Within hybrid DFT (HSE06), Cd8GaSi in P1 is found to have a calculated energy gap of 0.00 eV.
Experiment gives unstrained MgGeO3 (Pbca) an optical gap of 5.68 eV (polycrystal, 295 K, diffuse reflectance). post-perovskite MgGeO3 in Cmcm (+2% biaxial strain in the (100) plane) was studied in RS-DDH, where its calculated energy gap equals 5.19 eV.
Within HSE06+D3, C22H16N2 in P21/c (at 2 GPa) is found to have a calculated energy gap of 2.55 eV.
B4RuU in Cmmm was studied in HSEsol, where its calculated energy gap equals 0.00 eV.
C34H20F4O2 in P-1 (at 4.5 GPa) was studied in HSE06+D3(BJ), where its calculated energy gap equals 1.51 eV.
Ba2Mn2O5 in P4/mmm was studied in hybrid DFT (HSE06) (remark: not the ground state), where its calculated energy gap equals 0.00 eV.
Within DFT (LDA), Ga4InP5 in Cm (remark: doubtful: the result may owe much to the strain of another method's geometry) is found to have a calculated energy gap of 1.27 eV.
BiS2SnY4 in P2/m was studied in hybrid DFT (HSE06), where its calculated energy gap equals 0.00 eV.
Within MS-PBEl, C7H6N4Se in P-1 is found to have a calculated energy gap of 2.10 eV.
Within hybrid DFT (HSE06), LuScCu2O2Se2 in P4mm (-1.5% uniaxial strain along [110]) is found to have a calculated energy gap of 2.33 eV.
AlNV2 in P6_3/mmc (with the lattice vectors of Ti2AlN) was studied in hybrid DFT (HSE06), where its calculated energy gap equals 0.00 eV.
C8H5FN2O6 in P-1 was studied in r2SCAN+D3(BJ), where its calculated energy gap equals 2.88 eV.
ScGe2SbTe5 in P3m1 (at 2 GPa) was studied in evGW0@r2SCAN (remark: doubtful), where its calculated energy gap equals 0.44 eV.
Within hybrid DFT (HSE06), CdPb3Se4 in Amm2 is found to have a calculated energy gap of 0.91 eV.
Within HISS, Al2Ti5V in R-3m is found to have a calculated energy gap of 0.00 eV.
Within GW (G0W0 from HSE06), C20H10N2 in P-1 (at 6 GPa) is found to have a calculated energy gap of 1.88 eV.